Calculated properties

HSE06 gives LaLu5N6 (No. 12) (remark: doubtful: it includes the strain energy of another functional's geometry) a ΔEf of -1.78 eV atom⁻¹.
PET-OMat-S (machine-learned potential) predicts that Ir3Ti4 (No. 148) has a ΔEf of -0.79 eV atom⁻¹.
BLYP predicts that B6NbSc2 (No. 191) has a ΔEf of -0.83 eV atom⁻¹.
TM gives stetindite (cerium(IV) silicate) (remark: doubtful: it includes the strain energy of another functional's geometry) a ΔEf of -3.20 eV atom⁻¹. In experiments on it, the formation enthalpy is -3.406 eV/atom (powder, 298 K, oxide melt solution calorimetry).
rev-vdW-DF2 predicts that Ge2PdPtS8 (No. 12) has a ΔEf of -0.41 eV atom⁻¹.
PBEsol predicts that ClI2InPb (No. 63) (remark: doubtful: it includes the strain energy of another functional's geometry) has a ΔEf of -0.82 eV atom⁻¹.
HSE06 predicts that Ag2Ca8Rh (No. 12) (remark: doubtful: it includes the strain energy of another functional's geometry) has a ΔEf of -0.18 eV atom⁻¹.
PBEsol gives TiO2 (titanium dioxide) (No. 15) (remark: doubtful) a ΔEf of -3.04 eV atom⁻¹. Measurements on TiO2 (phase not stated) find a formation enthalpy of -939.7 kJ/mol (298.15 K).
PET-OMAD-S (machine-learned potential) predicts that In3Te (No. 62) has a ΔEf of -0.11 eV atom⁻¹.
LDA gives Ba3HfZr2P6 (C2/m) (remark: doubtful: it includes the strain energy of another functional's geometry) a ΔEf of -1.19 eV atom⁻¹.
LDA predicts that CaRb2Se4Sn2 (No. 12) (remark: doubtful: it includes the strain energy of another functional's geometry) has a ΔEf of -1.05 eV atom⁻¹.
LDA gives Br5ClTa2Zn (No. 8) (remark: doubtful: it includes the strain energy of another functional's geometry) a ΔEf of -1.03 eV atom⁻¹.
PET-MAD-S 1.6 (machine-learned potential) predicts that Ca3CuPd (No. 11) has a ΔEf of -0.35 eV atom⁻¹.
vdW-DF2 predicts that HfS2Se2V (No. 6) (remark: doubtful: it includes the strain energy of another functional's geometry) has a ΔEf of -1.10 eV atom⁻¹.
HSE06 predicts that Cs2FrNbO4 (No. 121) has a ΔEf of -2.16 eV atom⁻¹.
TM predicts that PuIn (P4/mmm) (remark: doubtful: it includes the strain energy of another functional's geometry) has a ΔEf of -0.42 eV atom⁻¹.
r2SCAN gives Al8Mo3 (No. 12) a ΔEf of -0.38 eV atom⁻¹.
PET-OMat-S (machine-learned potential) gives Mo3Rh (No. 223) a ΔEf of -0.02 eV atom⁻¹.
HSE06 predicts that Zn2PSb2As (Cc) (remark: doubtful: it includes the strain energy of another functional's geometry) has a ΔEf of -0.04 eV atom⁻¹.
r2SCAN gives Co5Rh2Ru3 (No. 156) a ΔEf of 0.14 eV atom⁻¹.
HSE06 gives AgPtRu2 (No. 160) (remark: doubtful: it includes the strain energy of another functional's geometry) a ΔEf of 0.13 eV atom⁻¹.
LDA gives Au4Cs3O4Rb (No. 44) (remark: doubtful: it includes the strain energy of another functional's geometry) a ΔEf of -0.96 eV atom⁻¹.
rMS-RPBEl predicts that Mg2Zr5ScRu4 (I4/mmm) (remark: doubtful: it includes the strain energy of another functional's geometry) has a ΔEf of -0.40 eV atom⁻¹.
r2SCAN predicts that Ti3Ir2NiSi3 (P-62m) has a ΔEf of -0.80 eV atom⁻¹.